Simulation summary

MoRuNi (C2/m), (100) surface, 9.3 Å film by WC → calculated energy band gap 0.00 eV
indium gallium antimonide InGa3Sb4 (P-43m) by DFT-r2SCAN (remark: doubtful: the gap is so narrow that the bands may be crossed or inverted) → calculated energy band gap 0.10 eV; vs experiment: Ga0.75In0.25Sb (alloy, F-43m): band gap = 0.5 eV (polycrystal, 300 K, electrical and optical)
RbLuOS (R3m), (11-20) surface, 5.5 Å film by DFT-PBE → calculated energy band gap 1.97 eV
In3AuSn intermetallic (Cm), (010) surface plane, 7.0 Å thick film by WC → calculated energy band gap 0.00 eV
LaPd2In intermetallic (P63/mmc), (10-10) surface plane, 8.0 Å thick film by DFT-PBEsol → calculated energy band gap 0.00 eV
Sc3InN4 (Pmmm) by GW (G₀W₀@PBEsol) → calculated energy band gap 1.63 eV
hafnium zirconium germanide HfZrGe2 (Pmmn), (100) surface plane, 6.0 Å thick film by DFT-PBE → calculated energy band gap 0.00 eV
hafnium trisulfide (P21/m), 2D sheet, 3 monolayers by PBE0@PBE → calculated energy band gap 2.73 eV; vs experiment: bulk HfS3 (monoclinic P2_1/m, P21/m): band gap = 2.45 eV (single crystal, UV-VIS absorption)